First-principles data

With DFT-LDA, we obtain for half-Heusler MgNiBi (space group F4̄3m) a V/N of 19.2 Å³ per atom.
With PET-OMAD-S (machine-learned potential), we obtain for Ti2NbTa2C5 (space group Imm2) a V/N of 10.6 Å³ per atom.
Calculations on TiS₂ (space group P3̄m1) (+2.4% biaxial strain in the (0001) plane) with DFT-LDA yield a V/N of 17.9 Å³ per atom. Measurements on unstrained TiS2 (P-3m1) find a volume of 18.96 Å³/atom (diffraction).
With r2SCAN meta-GGA, we obtain for CaFeSi₂O₆ (space group C2/c) (-2.25% uniaxial strain along [001]) a V/N of 11.1 Å³ per atom. Measurements on unstrained CaFeSi2O6 (C2/c) find a volume of 11.27 Å³/atom (298 K, diffraction).
Calculations on rhombohedral Sb (space group R-3m) with DFT (PBEsol) yield a V/N of 29.8 Å³ per atom. Measurements on Sb (R-3m) find a volume of 29.99 Å³/atom (78 K, diffraction).
With DFT (PBEsol), we obtain for HgS (space group P6₃mc) a V/N of 25.5 Å³ per atom. Experiment gives HgS (F-43m) a volume of 25.05 Å³/atom (diffraction).
With DFT (PBE), we obtain for InGa2AlSb4 (space group Cm) (+0.5% uniaxial strain along [100]) a V/N of 31.7 Å³ per atom.
Calculations on HfTaSnS₆ (space group P3m1) (at 4 GPa) with DFT-LDA yield a V/N of 18.6 Å³ per atom.
With PET-OMat-S (machine-learned potential), we obtain for AgNiSn₂ (space group P3̄m1) a V/N of 20.4 Å³ per atom.
Calculations on GeTiO₃ (space group P4mm) with DFT (PBEsol) yield a V/N of 12.3 Å³ per atom.
With r2SCAN meta-GGA, we obtain for cubic InN (+1% biaxial strain in the (111) plane) a V/N of 15.9 Å³ per atom. When unstrained InN (P63mc) is measured, the volume is 15.39 Å³/atom (diffraction).
With PET-MAD-S 1.6 (machine-learned potential), we obtain for Zr₂TiGeO₈ (space group Cm) (at 15 GPa) a V/N of 12.1 Å³ per atom.